Calculated properties

Q: What does HSE06 give for PdSiF6 (R-3)?
A: The computed energy gap is 4.36 eV.

Q: What does r2SCAN+rVV10 give for La2GaBi (Cmcm)?
A: The Bi NQCC (absolute value) is 1.84 MHz and the Bi NQR frequency ν_NQR (highest line) is 0.296 MHz.

Q: What does HSE06 give for Tl3Y2ScS6 (C2/m)?
A: The computed energy gap is 1.79 eV.

Task: estimate the r2SCAN+rVV10 result for La2MgBi (P4/mmm).
Answer: Im ε_inter at ħω = 0.5 eV 11, Im ε_inter at ħω = 0.75 eV 14, Im ε_inter at ħω = 1 eV 24, Im ε_inter at ħω = 1.25 eV 28, Im ε_inter at ħω = 1.5 eV 24 and Im ε_inter at ħω = 2 eV 24

Q: What does r2SCAN give for Ca2Pd6As2P3 (I4/mmm)?
A: The As NQCC (absolute value) is 79.2 MHz and the As NQR frequency ν_NQR (highest line) is 39.6 MHz.

Task: estimate the r2SCAN result for Ca2Ag2F7 (C2/m).
Answer: electron effective mass m_n* (density of states) 9.7 m0, effective density of states in the conduction band at room temperature 7.6e+20 per cm³, splitting between the lowest CB and the next like-spin CB 2.87 eV, separation between the spin-up and spin-down conduction band minima 2.68 eV, effective hole mass 11 m0 and m*_DOS,h 6.9 m0

Q: What does r2SCAN give for Ca2Rh4GaSn3 (P-4m2)?
A: The bulk modulus B_0 is 107 GPa.

Task: estimate the r2SCAN result for Gd3Ag2Al7 (R-3m).
Answer: volume per atom 19.6 Å³ per atom
When Gd3Ag2Al7 (R-3m) is measured, the volume is 19.67 Å³/atom (diffraction).

Task: estimate the r2SCAN result for KZr(HPO4)(PO4) (P2/c).
Answer: ratio of bulk to shear moduli (K/G) 1.90, longitudinal wave velocity 5.42 km s⁻¹, transverse elastic wave velocity v_t 3.01 km s⁻¹, mean sound velocity v_m 3.35 km s⁻¹, T_D 409 K and minimum lattice contribution to the thermal conductivity 1.1 W m-1 K-1

Q: What does r2SCAN give for LaV2Al20 (Fd-3m)?
A: The density of states at the Fermi level is 0.35 per eV per atom.

Q: What does r2SCAN give for Zr2NbCu (P4/mmm)?
A: The ħω_p (intraband, unscreened) is 5.23 eV, the smallest principal Drude plasma energy ħω_p is 4.49 eV, the lowest plasmon excitation energy is 11.09 eV, the localised surface plasmon Q factor (−ε_1/ε_2) for 633 nm light is 0.31, the solar absorptance of an opaque sample is 35 % and the daylight transmittance of a 10 nm film is 25 %.

Task: estimate the r2SCAN+rVV10 result for C26H26Br2CuN6O2S2 (P-1).
Answer: effective density of states for holes at room temperature 3.5e+20 per cm³, energy offset ΔE to the next same-spin valence band 0.22 eV and absolute VBM↑–VBM↓ separation 0.01 eV

Task: estimate the r2SCAN result for ordered V3Ga0.5Al0.5 (Amm2).
Answer: ρλ along the worst axis 31.5 ×10⁻¹⁶ Ω m²

Task: estimate the r2SCAN result for La3CuZn2 (P4/mmm).
Answer: net magnetization 0.00 μB per atom

Q: What does r2SCAN+rVV10 give for Na2AgSrBr5 (Cmc21)?
A: The average Bader volume of Na is 10.1 Å³, the average Bader volume of Ag is 24.0 Å³, the average Bader volume of Sr is 19.4 Å³ and the average Bader volume of Br is 40.9 Å³.

Q: What does r2SCAN give for LaMg2Sn (P4/mmm)?
A: The bulk modulus B_0 is 48 GPa.